Computed values

β-MnS (F-43m) by rev-vdW-DF2 -> lattice constant a 5.432 Å; vs measured: a = 5.61 Å (zincblende, red form)
orthorhombic mercuric sulfate (HgSO4) (#31) by PBE+D3 -> lattice constant a 6.616 Å, lattice constant b 4.860 Å, lattice constant c 4.912 Å; vs measured: a = 6.581, b = 4.785, c = 4.821 Å (diffraction, on the paper's own axes)
Ni3Ti-type HfPd3 by revPBE -> lattice constant a 5.700 Å, lattice constant c 9.356 Å; vs measured: a = 5.595, c = 9.192 Å (DO24)
HgCr2Se4 (Fd-3m) by HSEsol -> lattice constant a 10.700 Å; vs measured: a = 10.743 Å (spinel)
CaBi2 (Cmcm) by revPBE -> lattice constant a 4.838 Å, lattice constant b 17.363 Å, lattice constant c 4.627 Å; vs measured: a = 4.721, c = 4.619 Å (ZrSi2-type orthorhombic, 273 K, Cmcm setting, powder X-ray diffraction, on the paper's own axes)
HoB2 (P6/mmm) by rev-vdW-DF2 -> lattice constant a 3.270 Å, lattice constant c 3.820 Å; vs measured: a = 3.273 Å (AlB2 type)
monoclinic CuNb3O8 (#14) by HSEsol -> lattice constant a 7.479 Å, lattice constant b 5.007 Å, lattice constant c 15.264 Å, cell angle β 107.29 degrees; vs measured: a = 7.536 Å (powder X-ray diffraction, on the paper's own axes)
cubic gadolinia by BLYP -> lattice constant a 10.966 Å; vs measured: a = 10.812 Å (C-rare earth (bixbyite), not the stable form)